Calculated properties

Crystal, Symmetry, System, Method, Remark, Bulk modulus [GPa], expt.
CdSe (cadmium(II) selenide), No. 194, -, DFT (LDA), -, 70, CdSe (P63mc): bulk modulus 53 GPa
KC, No. 142, -, DFT (LDA), -, 26, -
SrMgB8, No. 31, -, MACE-MPA-0 (machine-learned potential), -, 148, -
Ni4SnSi, No. 187, -, SevenNet-l3i5 (machine-learned potential), -, 178, -
Zn4ZrP2Bi2, P4/mmm, -, MACE-MPA-0 (machine-learned potential), -, 60, -
NbWMo2, No. 225, -, PET-OMat-S (machine-learned potential), -, 245, -
CsKS, No. 216, -, r2SCAN+D4, -, 17, -
Hf3CrN4, No. 221, -, DFT-PBE, -, 252, -
CuInS2 (copper indium disulfide), No. 194, -, r2SCAN+D4, -, 69, "CuInS2 (chalcopyrite, I-42d): bulk modulus 71.1 GPa"
SnSi3, P-4m2, on the lattice of GeSi3, DFT-PBE, -, 111, -
NiAl2, No. 139, -, DFT (r2SCAN), -, 140, -
Cd3Mn2Te5, No. 166, -, MACE-MPA-0 (machine-learned potential), not the ground state, 44, -
MgCdHgSe3, No. 156, -, r2SCAN+rVV10, -, 52, -
Fe2Co7Ni, No. 156, -, SevenNet-l3i5 (machine-learned potential), -, 353, -
HfRuSi, F-43m, -, SevenNet-l3i5 (machine-learned potential), -, 112, -
CuAu-ordered Ga2PAs, No. 115, -, GFN1-xTB (tight binding), -, 63, -
Ru (elemental ruthenium), -, -, DFT (r2SCAN), -, 340, bulk modulus 320.8 GPa (hcp)
rock-salt lead monoselenide, No. 225, -, DFT (r2SCAN), -, 52, bulk modulus 54.1 GPa
Mg2PbAsBr3, No. 123, -, PET-OMat-S (machine-learned potential), -, 38, -
AgVO3 (silver vanadium trioxide), No. 227, -, DFT-PBE, -, 142, -
Ga5AlN6, Cm, -, GFN1-xTB (tight binding), -, 98, -
Cs4RhPtF12, No. 164, -, SevenNet-l3i5 (machine-learned potential), -, 17, -
SbGaAl2N4, No. 6, -, MACE-MPA-0 (machine-learned potential), -, 128, -
Co2NBr, P-4m2, -, DFT-PBEsol, -, 99, -